Calculated properties

tetragonal B$_2$NP (P$\bar{4}$m2), -1% equibiaxial strain in (001)
functional: MS2
reciprocal of the direction-averaged inverse hole effective mass: 0.346 m_e

PdTe2 (P-3m1)
functional: PBE
volume per atom: 25.3 Å^3/atom
experiment: volume 23.90 Å³/atom (113 K, diffraction)

cubic AgCd (Pm$\bar{3}$m), ε_[111] = +2.4%, uniaxial
functional: r2SCAN
remark: doubtful
energy difference ΔE with respect to the unstrained lattice: 2.594 meV per atom

trigonal YAlN$_2$ (P3m1), +1.5% equibiaxial strain in (0001)
functional: r2SCAN
electron effective mass: 0.25 m_e